First-principles data

At the PET-OMat-S (machine-learned potential) level, Zn2CdPb [F-43m] shows a volume of 22.4 Å³ per atom. According to MACE-MPA-0 (machine-learned potential), KSbO2S [P4mm] has a volume of 19.6 Å³ per atom. According to MACE-MPA-0 (machine-learned potential), SiNbO4 [R-3m] has a volume of 9.3 Å³ per atom. At the Stillinger-Weber (force field) level, Cd2SeS [P-4m2] (under uniaxial strain of +2% in the [100] direction) shows a volume of 26.5 Å³ per atom. According to PBEsol, Ba2CoMoO6 [P4/mmm] has a volume of 12.9 Å³ per atom. In the lab, Ba2CoMoO6 (Fm-3m) shows a volume of 13.22 Å³/atom (diffraction). At the SevenNet-0 (machine-learned potential) level, YScGa2O6 [P21/c] (biaxially strained by -2% in the (001) plane) shows a volume of 12.0 Å³ per atom. According to EAM (force field), TiAl2 [Cmmm] (+1.5% biaxial strain in the (001) plane) has a volume of 17.3 Å³ per atom. When unstrained TiAl2 (Cmmm) is measured, the volume is 16.09 Å³/atom (diffraction). At the PET-OMAD-S (machine-learned potential) level, Sn2GeSeTe2 [P-3m1] (biaxially strained by -0.8% in the (0001) plane) shows a volume of 27.4 Å³ per atom. At the PBE level, MoSiC2 [P63mc] (biaxially strained by -2% in the (0001) plane) shows a volume of 11.4 Å³ per atom. At the revPBE level, zinc blende gallium antimonide shows a volume of 30.7 Å³ per atom. According to PBEsol, MgZnSi2O6 [R3] (under uniaxial strain of -3.6% in the [11-20] direction) has a volume of 8.8 Å³ per atom. According to MACE-MPA-0 (machine-learned potential), La2Co3 [Cmce] (+1% uniaxial strain along [100]) has a volume of 19.3 Å³ per atom. In the lab, unstrained La2Co3 (Cmce) shows a volume of 19.59 Å³/atom (diffraction).